Relaxed structures from a DFT study of Bi on Mo's site in MoS2 (P63/mmc)

They can include metastable forms and reference structures, such as a clean host or a free molecule. Learned potentials proposed many of the starting structures, and made any amorphous part.

A periodic cell (BiMo37S76, atomic moments summing to 0.9 μB), relaxed in r2SCAN+rVV10:
114
Lattice="-11.1062 -8.2442 0 1.5866 -13.7404 0 -3.1732 -5.4962 12.4361" pbc="T T T"
S -9.557 -18.046 1.506
S -4.802 -15.589 1.548
S -1.687 -15.627 1.53
S -7.935 -15.484 1.539
S -0.248 -12.95 1.513
S -3.279 -12.852 1.536
S -9.539 -12.777 1.546
S -6.36 -12.82 1.538
S -7.858 -10.131 1.537
S -4.734 -10.075 1.547
S -9.301 -7.474 1.504
S -6.276 -7.344 1.542
S -3.156 -7.322 1.546
S -0.034 -7.207 1.54
S -1.612 -4.536 1.549
S -6.367 -18.317 1.567
S -1.573 -10.084 1.58
S -11.126 -10.03 1.581
S -4.787 -4.598 1.55
Mo -6.238 -20.17 3.11
Bi -9.489 -20.123 3.119
Mo -4.787 -17.415 3.108
Mo -7.914 -17.284 3.109
Mo -3.239 -14.678 3.108
Mo -0.147 -14.735 3.109
Mo -9.537 -14.587 3.108
Mo -6.361 -14.625 3.108
Mo -1.739 -11.964 3.109
Mo -11.127 -11.87 3.108
Mo -7.921 -11.919 3.108
Mo -4.801 -11.908 3.108
Mo -9.401 -9.235 3.109
Mo -6.306 -9.174 3.108
Mo -3.158 -9.152 3.108
Mo -0.023 -8.996 3.108
Mo -4.73 -6.427 3.108
Mo -1.607 -6.35 3.108
Mo -3.222 -3.673 3.108
S -1.573 -10.083 4.637
S -11.126 -10.031 4.637
S -7.709 -21.218 4.721
S -6.366 -18.316 4.652
S -3.2 -18.339 4.666
S -9.558 -18.039 4.718
S -4.803 -15.588 4.668
S -1.687 -15.629 4.687
S -11.141 -15.45 4.676
S -7.935 -15.483 4.677
S -0.255 -12.954 4.711
S -3.281 -12.853 4.681
S -9.539 -12.778 4.67
S -6.36 -12.82 4.677
S -7.857 -10.132 4.679
S -4.734 -10.075 4.669
S -6.275 -7.344 4.675
S -3.156 -7.322 4.67
S -1.612 -4.536 4.667
S -11.108 -22.904 7.772
S -9.519 -20.152 7.762
S -6.341 -20.151 7.768
S -11.108 -17.4 7.769
S -7.93 -17.4 7.768
S -4.756 -17.404 7.773
S -1.586 -17.405 7.779
S -12.693 -14.653 7.776
S -9.519 -14.654 7.772
S -6.344 -14.655 7.772
S -3.171 -14.656 7.774
S -11.107 -11.908 7.775
S -7.932 -11.909 7.772
S -4.76 -11.907 7.772
S -1.589 -11.906 7.769
S -9.518 -9.164 7.769
S -6.345 -9.16 7.77
S -3.172 -9.158 7.771
S -4.757 -6.41 7.775
Mo -9.518 -23.816 9.328
Mo -11.106 -21.068 9.322
Mo -7.931 -21.069 9.321
Mo -12.693 -18.32 9.326
Mo -9.519 -18.32 9.32
Mo -6.345 -18.32 9.325
Mo -3.173 -18.321 9.334
Mo -11.105 -15.572 9.328
Mo -7.932 -15.571 9.327
Mo -4.759 -15.572 9.328
Mo -1.587 -15.572 9.333
Mo -12.692 -12.824 9.334
Mo -9.518 -12.824 9.328
Mo -6.346 -12.824 9.328
Mo -3.173 -12.823 9.327
Mo -7.931 -10.077 9.326
Mo -4.76 -10.076 9.326
Mo -6.346 -7.329 9.326
Mo -3.173 -7.329 9.329
S -11.103 -22.895 10.883
S -7.931 -22.898 10.88
S -12.691 -20.152 10.881
S -9.517 -20.151 10.875
S -6.347 -20.152 10.879
S -11.104 -17.406 10.879
S -7.934 -17.404 10.878
S -4.763 -17.403 10.884
S -1.586 -17.403 10.893
S -12.69 -14.659 10.886
S -9.517 -14.656 10.884
S -6.345 -14.655 10.884
S -3.175 -14.652 10.885
S -11.101 -11.906 10.886
S -7.931 -11.907 10.883
S -4.759 -11.906 10.883
S -6.346 -9.16 10.882
S -3.172 -9.16 10.883
S -4.761 -6.415 10.886

A periodic cell (BiMo17S36, charge +1), relaxed in HSE06 with forces of up to 0.13 eV/Å left:
54
Lattice="9.5196 0 0 4.7598 8.2442 0 0 0 12.4361" pbc="T T T"
S 1.773 0.756 1.511
S 7.74 0.796 1.524
S 4.746 0.908 1.538
S 9.486 3.899 1.518
S 7.98 6.432 1.528
S 11.076 6.411 1.52
S 3.192 3.676 1.582
S 6.355 3.661 1.585
S 4.761 6.445 1.586
Mo 3.243 1.835 3.106
Mo 6.236 1.808 3.11
Bi 9.571 1.861 3.102
Mo 4.778 4.606 3.105
Mo 7.925 4.689 3.105
Mo 11.134 4.656 3.105
Mo 12.59 7.242 3.1
Mo 6.457 7.256 3.104
Mo 9.527 7.33 3.105
S 3.19 3.678 4.629
S 6.355 3.663 4.628
S 4.76 6.445 4.623
S 1.772 0.754 4.698
S 7.742 0.795 4.684
S 4.745 0.905 4.675
S 9.487 3.895 4.691
S 7.98 6.431 4.682
S 11.079 6.41 4.688
S 3.174 1.831 7.792
S 6.346 1.831 7.792
S 9.52 1.831 7.79
S 4.76 4.579 7.792
S 7.933 4.579 7.791
S 11.105 4.579 7.791
S 6.347 7.327 7.792
S 9.52 7.329 7.794
S 12.692 7.329 7.79
Mo 1.591 0.919 9.325
Mo 4.764 0.921 9.325
Mo 7.936 0.92 9.324
Mo 3.177 3.668 9.324
Mo 6.351 3.667 9.324
Mo 9.523 3.669 9.324
Mo 4.763 6.417 9.324
Mo 7.936 6.416 9.324
Mo 11.111 6.416 9.323
S 3.171 1.833 10.858
S 6.347 1.832 10.858
S 9.519 1.833 10.858
S 4.759 4.582 10.856
S 7.932 4.581 10.856
S 11.106 4.582 10.856
S 6.346 7.329 10.856
S 9.52 7.329 10.855
S 12.691 7.329 10.857

A periodic cell (BiMo17S36, net moment 1 μB), relaxed in HSE06 with forces of up to 0.11 eV/Å left:
54
Lattice="9.5196 0 0 4.7598 8.2442 0 0 0 12.4361" pbc="T T T"
S 1.764 0.766 1.512
S 7.747 0.808 1.54
S 4.743 0.904 1.533
S 9.48 3.894 1.517
S 7.966 6.433 1.536
S 11.077 6.412 1.531
S 3.17 3.667 1.584
S 6.351 3.663 1.59
S 4.756 6.428 1.593
Mo 3.24 1.819 3.106
Mo 6.235 1.799 3.106
Bi 9.58 1.871 3.115
Mo 4.758 4.583 3.105
Mo 7.917 4.687 3.105
Mo 11.122 4.652 3.106
Mo 6.436 7.263 3.105
Mo 9.517 7.33 3.105
Mo 12.597 7.252 3.105
S 3.171 3.668 4.628
S 6.351 3.663 4.62
S 4.757 6.427 4.617
S 1.77 0.76 4.703
S 7.743 0.804 4.676
S 4.744 0.902 4.678
S 9.479 3.899 4.7
S 7.967 6.432 4.674
S 11.078 6.412 4.679
S 3.174 1.831 7.79
S 6.346 1.83 7.789
S 9.52 1.831 7.789
S 4.76 4.579 7.79
S 7.932 4.579 7.79
S 11.107 4.579 7.79
S 6.346 7.326 7.791
S 9.52 7.328 7.791
S 12.692 7.327 7.789
Mo 1.591 0.918 9.324
Mo 4.764 0.919 9.324
Mo 7.936 0.918 9.324
Mo 3.177 3.667 9.324
Mo 6.35 3.666 9.324
Mo 9.523 3.667 9.323
Mo 4.763 6.415 9.324
Mo 7.937 6.415 9.324
Mo 11.111 6.415 9.323
S 3.173 1.831 10.858
S 6.347 1.83 10.859
S 9.519 1.831 10.858
S 4.76 4.579 10.858
S 7.932 4.579 10.856
S 11.106 4.58 10.857
S 6.346 7.327 10.857
S 9.521 7.328 10.857
S 12.692 7.328 10.858

A periodic cell (BiMo17S36, charge -2, net moment 1 μB), relaxed in HSE06 with forces of up to 0.12 eV/Å left:
54
Lattice="9.5196 0 0 4.7598 8.2442 0 0 0 12.4361" pbc="T T T"
S 1.79 0.783 1.49
S 7.739 0.799 1.488
S 4.77 0.911 1.536
S 9.511 3.919 1.482
S 11.1 6.429 1.543
S 3.162 3.661 1.593
S 6.357 3.673 1.596
S 4.77 6.419 1.599
S 7.964 6.431 1.562
Mo 3.258 1.804 3.109
Mo 6.264 1.817 3.109
Bi 9.54 1.863 3.113
Mo 4.752 4.576 3.109
Mo 7.925 4.665 3.109
Mo 11.119 4.667 3.109
Mo 6.418 7.277 3.109
Mo 9.531 7.34 3.109
Mo 12.634 7.267 3.11
S 3.161 3.661 4.626
S 6.358 3.673 4.621
S 4.771 6.418 4.621
S 1.794 0.78 4.73
S 7.738 0.796 4.733
S 4.771 0.909 4.682
S 9.51 3.918 4.739
S 7.964 6.43 4.655
S 11.1 6.428 4.676
S 3.189 1.84 7.79
S 6.36 1.84 7.79
S 9.534 1.841 7.789
S 4.773 4.589 7.788
S 7.945 4.588 7.791
S 11.12 4.589 7.79
S 6.358 7.335 7.791
S 9.533 7.338 7.79
S 12.707 7.337 7.789
Mo 1.604 0.927 9.326
Mo 4.777 0.928 9.327
Mo 7.95 0.928 9.326
Mo 3.191 3.675 9.326
Mo 6.362 3.675 9.326
Mo 9.537 3.677 9.327
Mo 4.776 6.423 9.327
Mo 7.949 6.423 9.326
Mo 11.124 6.424 9.325
S 3.187 1.84 10.863
S 6.361 1.84 10.864
S 9.534 1.84 10.863
S 4.774 4.588 10.864
S 7.944 4.588 10.861
S 11.122 4.59 10.861
S 6.359 7.336 10.862
S 9.534 7.335 10.862
S 12.706 7.337 10.863

A periodic cell (BiMo17S36, charge -3), relaxed in HSE06:
54
Lattice="9.5196 0 0 4.7598 8.2442 0 0 0 12.4361" pbc="T T T"
S 7.696 0.779 1.436
S 1.773 0.783 1.467
S 4.75 0.898 1.542
S 9.499 3.898 1.47
S 3.141 3.648 1.599
S 6.338 3.66 1.601
S 4.75 6.408 1.605
S 7.935 6.419 1.576
S 11.084 6.423 1.551
Mo 3.236 1.794 3.116
Mo 6.246 1.806 3.113
Bi 9.484 1.811 3.119
Mo 4.735 4.564 3.115
Mo 7.908 4.642 3.113
Mo 11.099 4.653 3.115
Mo 6.383 7.275 3.117
Mo 9.512 7.329 3.115
Mo 12.623 7.258 3.118
S 3.141 3.649 4.632
S 6.341 3.66 4.625
S 4.75 6.406 4.63
S 4.755 0.896 4.686
S 7.936 6.417 4.654
S 11.083 6.419 4.68
S 1.779 0.78 4.767
S 7.695 0.777 4.797
S 9.498 3.897 4.761
S 3.177 1.833 7.794
S 6.348 1.832 7.793
S 9.521 1.836 7.79
S 4.762 4.584 7.788
S 7.933 4.581 7.795
S 11.108 4.582 7.793
S 6.344 7.327 7.794
S 9.52 7.332 7.792
S 12.697 7.332 7.79
Mo 1.59 0.92 9.329
Mo 4.766 0.921 9.333
Mo 7.94 0.921 9.33
Mo 3.181 3.669 9.33
Mo 6.348 3.667 9.329
Mo 9.524 3.668 9.332
Mo 4.762 6.415 9.332
Mo 7.936 6.416 9.33
Mo 11.113 6.418 9.328
S 3.174 1.833 10.868
S 6.351 1.832 10.871
S 9.523 1.832 10.871
S 4.764 4.58 10.873
S 7.929 4.58 10.866
S 11.11 4.583 10.866
S 6.346 7.329 10.867
S 9.523 7.327 10.868
S 12.694 7.33 10.868

A periodic cell (BiMo17S36, charge -1, net moment 2 μB), relaxed in HSE06 with forces of up to 0.11 eV/Å left:
54
Lattice="9.5196 0 0 4.7598 8.2442 0 0 0 12.4361" pbc="T T T"
S 1.785 0.765 1.478
S 7.731 0.798 1.487
S 4.752 0.906 1.537
S 9.49 3.91 1.484
S 7.967 6.433 1.548
S 11.088 6.417 1.536
S 3.175 3.668 1.583
S 6.36 3.667 1.591
S 4.766 6.429 1.594
Mo 3.242 1.823 3.105
Mo 6.247 1.806 3.105
Bi 9.565 1.858 3.104
Mo 4.763 4.584 3.105
Mo 11.128 4.648 3.105
Mo 7.929 4.676 3.105
Mo 6.432 7.276 3.106
Mo 9.526 7.333 3.105
Mo 12.613 7.257 3.106
S 3.175 3.668 4.628
S 6.36 3.667 4.619
S 4.767 6.429 4.618
S 1.786 0.764 4.732
S 7.731 0.798 4.723
S 4.753 0.905 4.674
S 9.49 3.907 4.727
S 7.967 6.432 4.662
S 11.088 6.415 4.675
S 3.174 1.833 7.79
S 6.346 1.832 7.789
S 9.52 1.833 7.788
S 4.76 4.581 7.788
S 7.931 4.581 7.79
S 11.107 4.58 7.789
S 6.345 7.327 7.79
S 9.519 7.33 7.79
S 12.693 7.329 7.789
Mo 1.59 0.919 9.324
Mo 4.764 0.92 9.325
Mo 7.937 0.92 9.324
Mo 3.177 3.668 9.324
Mo 6.349 3.667 9.323
Mo 9.523 3.668 9.324
Mo 4.763 6.415 9.324
Mo 7.936 6.416 9.324
Mo 11.111 6.416 9.323
S 3.173 1.833 10.859
S 6.347 1.832 10.859
S 9.52 1.832 10.859
S 4.761 4.58 10.86
S 7.931 4.58 10.857
S 11.107 4.581 10.857
S 6.346 7.327 10.858
S 9.52 7.328 10.858
S 12.693 7.328 10.858

A periodic cell (BiMo17S36, charge -1), relaxed in HSE06 with forces of up to 0.14 eV/Å left:
54
Lattice="9.5196 0 0 4.7598 8.2442 0 0 0 12.4361" pbc="T T T"
S 1.78 0.765 1.509
S 4.757 0.908 1.529
S 9.49 3.917 1.506
S 7.968 6.434 1.549
S 11.092 6.42 1.535
S 7.759 0.812 1.552
S 3.156 3.658 1.588
S 6.353 3.669 1.594
S 4.764 6.414 1.595
Mo 3.251 1.798 3.105
Mo 6.256 1.8 3.106
Bi 9.592 1.885 3.105
Mo 4.748 4.572 3.106
Mo 7.921 4.681 3.106
Mo 11.113 4.666 3.106
Mo 6.426 7.266 3.105
Mo 9.524 7.335 3.106
Mo 12.618 7.267 3.105
S 3.156 3.657 4.623
S 6.353 3.668 4.617
S 4.764 6.413 4.616
S 1.781 0.763 4.7
S 7.76 0.811 4.659
S 4.757 0.907 4.682
S 9.49 3.914 4.706
S 7.968 6.434 4.662
S 11.092 6.419 4.676
S 3.174 1.832 7.789
S 6.346 1.831 7.788
S 9.519 1.832 7.788
S 4.759 4.58 7.788
S 7.931 4.58 7.789
S 11.106 4.58 7.788
S 6.345 7.327 7.79
S 9.52 7.33 7.788
S 12.692 7.329 7.787
Mo 1.59 0.918 9.324
Mo 4.763 0.92 9.324
Mo 7.935 0.919 9.324
Mo 3.176 3.667 9.324
Mo 6.349 3.667 9.324
Mo 9.522 3.669 9.323
Mo 4.762 6.415 9.323
Mo 7.936 6.415 9.324
Mo 11.11 6.415 9.323
S 3.173 1.832 10.86
S 6.346 1.831 10.86
S 9.519 1.832 10.86
S 4.759 4.58 10.86
S 7.931 4.581 10.857
S 11.107 4.581 10.858
S 6.346 7.327 10.859
S 9.521 7.329 10.859
S 12.692 7.329 10.86

A periodic cell (BiMo17S36, net moment 3 μB), relaxed in HSE06:
54
Lattice="9.5196 0 0 4.7598 8.2442 0 0 0 12.4361" pbc="T T T"
S 1.795 0.789 1.487
S 7.723 0.794 1.479
S 4.766 0.895 1.527
S 9.515 3.913 1.488
S 7.961 6.433 1.528
S 11.088 6.435 1.529
S 3.158 3.658 1.592
S 6.358 3.666 1.59
S 4.764 6.42 1.59
Mo 3.27 1.791 3.106
Mo 6.248 1.801 3.105
Bi 9.522 1.837 3.105
Mo 4.756 4.578 3.106
Mo 7.913 4.686 3.105
Mo 11.117 4.687 3.105
Mo 6.424 7.257 3.106
Mo 9.525 7.336 3.106
Mo 12.618 7.258 3.106
S 3.158 3.658 4.62
S 6.358 3.665 4.62
S 4.765 6.419 4.622
S 1.796 0.788 4.724
S 7.723 0.794 4.732
S 4.767 0.894 4.685
S 9.515 3.911 4.723
S 7.962 6.431 4.683
S 11.088 6.433 4.682
S 3.175 1.833 7.791
S 6.346 1.833 7.791
S 9.521 1.833 7.789
S 4.76 4.581 7.788
S 7.932 4.581 7.791
S 11.108 4.581 7.79
S 6.346 7.328 7.791
S 9.52 7.33 7.792
S 12.695 7.329 7.79
Mo 1.591 0.92 9.324
Mo 4.765 0.921 9.325
Mo 7.938 0.921 9.324
Mo 3.178 3.669 9.324
Mo 6.35 3.669 9.324
Mo 9.524 3.669 9.323
Mo 4.764 6.415 9.324
Mo 7.937 6.416 9.324
Mo 11.112 6.417 9.323
S 3.174 1.833 10.858
S 6.348 1.833 10.858
S 9.52 1.833 10.858
S 4.76 4.58 10.859
S 7.932 4.58 10.856
S 11.108 4.582 10.856
S 6.346 7.328 10.857
S 9.521 7.328 10.855
S 12.694 7.328 10.857

A periodic cell (BiMo17S36, charge +1), relaxed in DD-RSH-CAM with forces of up to 0.12 eV/Å left:
54
Lattice="9.5196 0 0 4.7598 8.2442 0 0 0 12.4361" pbc="T T T"
S 1.774 0.754 1.509
S 7.739 0.795 1.519
S 4.747 0.909 1.538
S 9.486 3.903 1.516
S 7.981 6.433 1.528
S 11.077 6.412 1.521
S 3.19 3.675 1.583
S 6.354 3.662 1.583
S 4.761 6.442 1.583
Mo 3.244 1.833 3.106
Mo 6.239 1.81 3.11
Bi 9.569 1.86 3.103
Mo 4.777 4.605 3.105
Mo 7.92 4.69 3.106
Mo 11.133 4.658 3.105
Mo 12.595 7.242 3.1
Mo 6.453 7.252 3.104
Mo 9.527 7.33 3.105
S 3.189 3.677 4.628
S 6.354 3.664 4.629
S 4.76 6.443 4.625
S 1.774 0.752 4.7
S 7.741 0.794 4.689
S 4.747 0.906 4.675
S 9.487 3.898 4.694
S 7.981 6.432 4.682
S 11.081 6.412 4.687
S 3.174 1.831 7.793
S 6.345 1.83 7.792
S 9.52 1.831 7.791
S 4.76 4.578 7.792
S 7.933 4.579 7.792
S 11.105 4.578 7.791
S 6.346 7.327 7.793
S 9.52 7.329 7.795
S 12.692 7.329 7.791
Mo 1.591 0.92 9.325
Mo 4.764 0.921 9.325
Mo 7.936 0.92 9.324
Mo 3.177 3.668 9.324
Mo 6.351 3.668 9.324
Mo 9.523 3.669 9.324
Mo 4.763 6.417 9.324
Mo 7.936 6.416 9.324
Mo 11.111 6.416 9.323
S 3.171 1.833 10.858
S 6.347 1.832 10.858
S 9.519 1.833 10.857
S 4.759 4.582 10.856
S 7.932 4.581 10.855
S 11.106 4.581 10.855
S 6.346 7.329 10.856
S 9.52 7.328 10.854
S 12.691 7.329 10.856

A periodic cell (BiMo17S36, net moment 1 μB), relaxed in DD-RSH-CAM with forces of up to 0.11 eV/Å left:
54
Lattice="9.5196 0 0 4.7598 8.2442 0 0 0 12.4361" pbc="T T T"
S 1.765 0.766 1.511
S 7.747 0.807 1.536
S 4.745 0.904 1.533
S 9.48 3.894 1.516
S 7.967 6.433 1.534
S 11.078 6.414 1.531
S 3.169 3.667 1.585
S 6.35 3.664 1.589
S 4.756 6.427 1.592
Mo 3.241 1.817 3.106
Mo 6.236 1.801 3.106
Bi 9.577 1.869 3.115
Mo 4.758 4.583 3.105
Mo 7.913 4.687 3.105
Mo 11.121 4.655 3.106
Mo 6.435 7.259 3.105
Mo 9.517 7.329 3.105
Mo 12.6 7.253 3.105
S 3.17 3.667 4.626
S 6.35 3.663 4.621
S 4.756 6.426 4.619
S 1.772 0.76 4.705
S 7.742 0.804 4.68
S 4.745 0.902 4.678
S 9.48 3.9 4.701
S 7.968 6.433 4.676
S 11.079 6.414 4.679
S 3.174 1.831 7.791
S 6.346 1.83 7.79
S 9.52 1.83 7.79
S 4.76 4.579 7.79
S 7.932 4.579 7.791
S 11.106 4.579 7.79
S 6.346 7.326 7.792
S 9.52 7.328 7.791
S 12.692 7.327 7.79
Mo 1.591 0.918 9.324
Mo 4.764 0.92 9.324
Mo 7.936 0.918 9.324
Mo 3.177 3.667 9.324
Mo 6.35 3.666 9.324
Mo 9.523 3.667 9.323
Mo 4.763 6.415 9.324
Mo 7.937 6.415 9.324
Mo 11.111 6.415 9.323
S 3.173 1.831 10.858
S 6.346 1.83 10.858
S 9.519 1.831 10.857
S 4.759 4.579 10.858
S 7.932 4.579 10.856
S 11.106 4.58 10.856
S 6.346 7.327 10.857
S 9.521 7.328 10.856
S 12.692 7.328 10.858

A periodic cell (BiMo17S36, charge -2, net moment 1 μB), relaxed in DD-RSH-CAM with forces of up to 0.12 eV/Å left:
54
Lattice="9.5196 0 0 4.7598 8.2442 0 0 0 12.4361" pbc="T T T"
S 1.791 0.783 1.489
S 7.737 0.798 1.485
S 4.771 0.91 1.535
S 9.511 3.92 1.481
S 11.1 6.431 1.542
S 3.16 3.66 1.594
S 6.358 3.673 1.597
S 4.77 6.419 1.6
S 7.964 6.432 1.563
Mo 3.26 1.802 3.109
Mo 6.263 1.816 3.108
Bi 9.538 1.861 3.113
Mo 4.751 4.575 3.109
Mo 7.926 4.666 3.109
Mo 11.118 4.67 3.109
Mo 6.418 7.278 3.109
Mo 9.532 7.34 3.109
Mo 12.633 7.266 3.11
S 3.16 3.66 4.625
S 6.358 3.672 4.62
S 4.771 6.418 4.62
S 1.796 0.779 4.731
S 7.737 0.795 4.735
S 4.772 0.909 4.683
S 9.51 3.92 4.74
S 7.965 6.431 4.655
S 11.1 6.429 4.677
S 3.188 1.84 7.791
S 6.36 1.839 7.79
S 9.534 1.841 7.79
S 4.773 4.589 7.788
S 7.945 4.588 7.791
S 11.12 4.589 7.79
S 6.358 7.335 7.791
S 9.533 7.338 7.79
S 12.707 7.337 7.789
Mo 1.604 0.927 9.325
Mo 4.777 0.928 9.328
Mo 7.951 0.928 9.326
Mo 3.191 3.676 9.326
Mo 6.362 3.675 9.326
Mo 9.537 3.677 9.327
Mo 4.776 6.423 9.327
Mo 7.949 6.423 9.326
Mo 11.125 6.424 9.325
S 3.187 1.84 10.863
S 6.361 1.839 10.864
S 9.534 1.84 10.863
S 4.774 4.588 10.864
S 7.944 4.588 10.861
S 11.122 4.59 10.861
S 6.359 7.336 10.862
S 9.534 7.335 10.862
S 12.706 7.337 10.863

A periodic cell (BiMo17S36, charge -3), relaxed in DD-RSH-CAM:
54
Lattice="9.5196 0 0 4.7598 8.2442 0 0 0 12.4361" pbc="T T T"
S 7.694 0.778 1.434
S 1.775 0.782 1.467
S 4.751 0.898 1.541
S 9.5 3.901 1.47
S 3.14 3.647 1.6
S 6.339 3.66 1.602
S 4.75 6.409 1.608
S 7.936 6.42 1.575
S 11.084 6.425 1.551
Mo 3.237 1.791 3.116
Mo 6.245 1.804 3.113
Bi 9.483 1.811 3.119
Mo 4.734 4.564 3.115
Mo 7.911 4.644 3.113
Mo 11.097 4.655 3.114
Mo 6.386 7.275 3.117
Mo 9.512 7.33 3.115
Mo 12.62 7.258 3.119
S 3.139 3.648 4.63
S 6.342 3.659 4.623
S 4.75 6.406 4.628
S 4.756 0.896 4.687
S 7.937 6.417 4.654
S 11.083 6.419 4.681
S 1.781 0.779 4.767
S 7.692 0.775 4.798
S 9.498 3.899 4.761
S 3.177 1.833 7.794
S 6.348 1.832 7.793
S 9.521 1.836 7.79
S 4.762 4.585 7.787
S 7.933 4.58 7.795
S 11.108 4.581 7.794
S 6.343 7.326 7.794
S 9.52 7.332 7.793
S 12.697 7.333 7.79
Mo 1.59 0.92 9.328
Mo 4.766 0.922 9.334
Mo 7.94 0.921 9.33
Mo 3.182 3.67 9.33
Mo 6.347 3.666 9.328
Mo 9.524 3.668 9.333
Mo 4.761 6.415 9.333
Mo 7.936 6.417 9.33
Mo 11.114 6.418 9.327
S 3.174 1.833 10.868
S 6.352 1.832 10.871
S 9.523 1.832 10.871
S 4.764 4.58 10.874
S 7.929 4.579 10.866
S 11.11 4.583 10.865
S 6.346 7.329 10.866
S 9.523 7.327 10.868
S 12.694 7.33 10.868

A periodic cell (BiMo17S36, charge -1, net moment 2 μB), relaxed in DD-RSH-CAM with forces of up to 0.11 eV/Å left:
54
Lattice="9.5196 0 0 4.7598 8.2442 0 0 0 12.4361" pbc="T T T"
S 1.787 0.764 1.476
S 7.729 0.797 1.484
S 4.753 0.906 1.537
S 9.49 3.912 1.483
S 7.968 6.433 1.547
S 11.088 6.418 1.536
S 3.174 3.668 1.584
S 6.359 3.667 1.59
S 4.766 6.429 1.594
Mo 3.242 1.822 3.105
Mo 6.248 1.808 3.105
Bi 9.563 1.857 3.104
Mo 4.763 4.585 3.105
Mo 11.127 4.649 3.105
Mo 7.926 4.677 3.105
Mo 6.433 7.273 3.106
Mo 9.526 7.333 3.105
Mo 12.614 7.257 3.106
S 3.174 3.668 4.627
S 6.36 3.667 4.619
S 4.766 6.429 4.618
S 1.789 0.763 4.734
S 7.73 0.797 4.726
S 4.754 0.905 4.674
S 9.49 3.909 4.728
S 7.968 6.432 4.663
S 11.088 6.416 4.675
S 3.174 1.833 7.791
S 6.346 1.832 7.79
S 9.52 1.833 7.789
S 4.76 4.581 7.788
S 7.931 4.58 7.79
S 11.107 4.58 7.79
S 6.345 7.327 7.791
S 9.519 7.33 7.79
S 12.693 7.329 7.789
Mo 1.591 0.92 9.324
Mo 4.764 0.921 9.325
Mo 7.937 0.92 9.324
Mo 3.178 3.668 9.324
Mo 6.349 3.667 9.323
Mo 9.523 3.668 9.324
Mo 4.763 6.415 9.324
Mo 7.936 6.416 9.324
Mo 11.111 6.416 9.323
S 3.173 1.833 10.858
S 6.347 1.832 10.859
S 9.52 1.832 10.859
S 4.761 4.58 10.86
S 7.93 4.58 10.857
S 11.107 4.581 10.857
S 6.346 7.327 10.857
S 9.52 7.327 10.858
S 12.692 7.328 10.858

A periodic cell (BiMo17S36, charge -1), relaxed in DD-RSH-CAM with forces of up to 0.12 eV/Å left:
54
Lattice="9.5196 0 0 4.7598 8.2442 0 0 0 12.4361" pbc="T T T"
S 1.781 0.766 1.508
S 7.758 0.811 1.547
S 4.759 0.908 1.529
S 9.491 3.917 1.506
S 11.093 6.422 1.534
S 3.155 3.657 1.589
S 6.353 3.67 1.594
S 4.764 6.413 1.595
S 7.967 6.434 1.55
Mo 3.253 1.796 3.105
Mo 6.256 1.801 3.106
Bi 9.587 1.882 3.105
Mo 4.748 4.571 3.106
Mo 7.921 4.68 3.106
Mo 11.111 4.669 3.106
Mo 6.424 7.266 3.105
Mo 9.525 7.336 3.106
Mo 12.62 7.266 3.105
S 3.155 3.657 4.622
S 6.352 3.669 4.617
S 4.764 6.412 4.617
S 1.782 0.764 4.701
S 7.759 0.81 4.663
S 4.759 0.907 4.682
S 9.491 3.915 4.707
S 7.967 6.434 4.66
S 11.094 6.421 4.677
S 3.174 1.832 7.789
S 6.346 1.831 7.788
S 9.519 1.832 7.789
S 4.759 4.58 7.788
S 7.931 4.58 7.789
S 11.106 4.58 7.788
S 6.345 7.326 7.79
S 9.52 7.33 7.789
S 12.692 7.328 7.788
Mo 1.591 0.918 9.324
Mo 4.763 0.92 9.324
Mo 7.935 0.919 9.324
Mo 3.176 3.667 9.324
Mo 6.349 3.667 9.324
Mo 9.522 3.669 9.323
Mo 4.762 6.415 9.323
Mo 7.936 6.415 9.324
Mo 11.11 6.415 9.323
S 3.173 1.831 10.859
S 6.346 1.831 10.86
S 9.519 1.832 10.859
S 4.759 4.58 10.859
S 7.931 4.58 10.857
S 11.107 4.581 10.858
S 6.345 7.327 10.858
S 9.521 7.328 10.859
S 12.692 7.329 10.859

A periodic cell (BiMo17S36, net moment 3 μB), relaxed in DD-RSH-CAM:
54
Lattice="9.5196 0 0 4.7598 8.2442 0 0 0 12.4361" pbc="T T T"
S 1.798 0.787 1.484
S 7.721 0.793 1.476
S 4.766 0.895 1.526
S 9.514 3.916 1.485
S 7.962 6.433 1.528
S 11.088 6.436 1.528
S 3.158 3.658 1.592
S 6.357 3.666 1.589
S 4.764 6.42 1.589
Mo 3.271 1.79 3.106
Mo 6.248 1.802 3.105
Bi 9.523 1.838 3.105
Mo 4.757 4.578 3.106
Mo 7.912 4.687 3.105
Mo 11.117 4.688 3.105
Mo 6.423 7.256 3.106
Mo 9.526 7.337 3.106
Mo 12.619 7.258 3.106
S 3.158 3.658 4.619
S 6.358 3.665 4.621
S 4.764 6.419 4.623
S 1.798 0.787 4.726
S 7.722 0.793 4.734
S 4.768 0.894 4.685
S 9.514 3.914 4.725
S 7.962 6.432 4.683
S 11.088 6.434 4.683
S 3.175 1.833 7.792
S 6.346 1.833 7.791
S 9.52 1.833 7.79
S 4.76 4.58 7.789
S 7.932 4.58 7.791
S 11.108 4.581 7.79
S 6.346 7.328 7.792
S 9.52 7.33 7.792
S 12.694 7.329 7.79
Mo 1.591 0.92 9.324
Mo 4.765 0.921 9.325
Mo 7.938 0.921 9.324
Mo 3.178 3.669 9.324
Mo 6.349 3.669 9.324
Mo 9.524 3.669 9.323
Mo 4.764 6.415 9.324
Mo 7.937 6.416 9.324
Mo 11.112 6.417 9.323
S 3.174 1.833 10.857
S 6.348 1.833 10.857
S 9.52 1.833 10.858
S 4.76 4.58 10.858
S 7.932 4.58 10.855
S 11.108 4.581 10.855
S 6.346 7.327 10.856
S 9.521 7.328 10.855
S 12.694 7.328 10.856
